Computed values

LaNbO4 [Cmc21] by r2SCAN => V/N 13.7 Å3/atom [expt.: LaNbO4 (C2/c): volume = 13.85 Å³/atom (diffraction)]